First-principles data

rhombohedral Pb$_2$BiTaO$_6$ (lead bismuth tantalum oxide) (R$\bar{3}$) | GGA-PBEsol | atomic volume 14.9 Å³ per atom
tetragonal Zn$_2$SeS (P$\bar{4}$m2) | GGA-PBE | atomic volume 21.7 Å³ per atom
InAl3P2As2 (Pmm2) | GFN1-xTB (tight binding) | atomic volume 22.7 Å³ per atom
tetragonal Mg$_3$ZnO$_4$ (magnesium zinc oxide) (P4/mmm) | r²SCAN | atomic volume 9.4 Å³ per atom
Al4B4Sb5As3 (P3m1) | MACE-MPA-0 (machine-learned potential) | atomic volume 21.7 Å³ per atom
trigonal Au-Pd-Cu-Al compound Au$_3$Pd$_2$Cu$_2$Al$_2$ (P3m1) | EAM (force field) | atomic volume 15.6 Å³ per atom
rhombohedral SnGeSi$_6$ (R3m), +3.6% biaxial strain in the (0001) plane | GGA-PBE | atomic volume 23.8 Å³ per atom
trigonal Ge$_3$Si$_5$ (P3m1), -0.5% biaxial strain in the (0001) plane | PET-MAD-S 1.6 (machine-learned potential) | atomic volume 20.9 Å³ per atom
cubic K$_2$SnBr$_6$ (Fm$\bar{3}$m) | GGA-PBEsol | atomic volume 32.4 Å³ per atom
MoNi (P4/mmm) | GGA-PBE | atomic volume 13.4 Å³ per atom
tetragonal Ni$_2$SO (P4/mmm) | PET-MAD-S 1.6 (machine-learned potential) | atomic volume 10.8 Å³ per atom
orthorhombic Ta$_2$O$_5$ (tantalum oxide) (Pmmn), -0.5% biaxial strain in the (001) plane | CHGNet 0.3.0 (machine-learned potential) | atomic volume 14.0 Å³ per atom; vs observed: unstrained Ta2O5 (Pmmm): volume 12.73 Å³/atom (diffraction)
Pd | MEAM (force field) | atomic volume 14.7 Å³ per atom; vs observed: volume 14.71 Å³/atom (diffraction)
rhombohedral La$_2$PbSnO$_6$ (lanthanum lead tin oxide) (R$\bar{3}$) | GGA-PBEsol | atomic volume 15.9 Å³ per atom
trigonal InGa$_3$N$_4$ (indium gallium nitride) (P3m1) | GGA-PBE | atomic volume 12.8 Å³ per atom
cubic WO$_3$, -3% uniaxial strain along [110] | MACE-MPA-0 (machine-learned potential) | atomic volume 14.2 Å³ per atom; vs observed: unstrained WO3 (P21/c): volume 13.24 Å³/atom (diffraction)